Am (P63/mmc): theory against experiment

Density. Calculations give 11.96 g/cm³ with r²SCAN. Measurements give 13.67 g/cm³ (listed as specific gravity), 13.7 g/cm³ (300 K) and 13.6 g/cm³ (ABAC hexagonal, 298 K).

Bulk modulus. Calculations give 22.7 GPa with r²SCAN. Measurements give 30 GPa.

Debye temperature. Calculations give 109 K with r²SCAN. In the lab it is 121 K (calorimetric, limit T to 0 K).